Calculated properties

| crystal | space group | case | theory | remark | calculated smallest valence-to-conduction band gap at the same k-point [eV] | experiment |
|---|---|---|---|---|---|---|
| gamma-cuprous bromide (110) surface | F-43m, No. 216 | 7.9 Å thick film | PW91 | doubtful: the cells may differ in a second way, such as a distortion that only some of them made, so their differences needn't come from the stated change | 1.524 | bulk CuBr (F-43m): optical gap 2.97 eV (the lowest exciton, extrapolated to 0 K) |
| HfZrO4 | P21/c | - | GGA-PBE | - | 3.769 | - |
| LaAlH6 | R-3m | (11-20) surface, 12.9 Å film | HSE06@PBE | - | 3.837 | - |
| InGa5N6 (10-10) surface | P31m, No. 157 | 14.6 Å thick film | HSE06@PBE | - | 2.639 | - |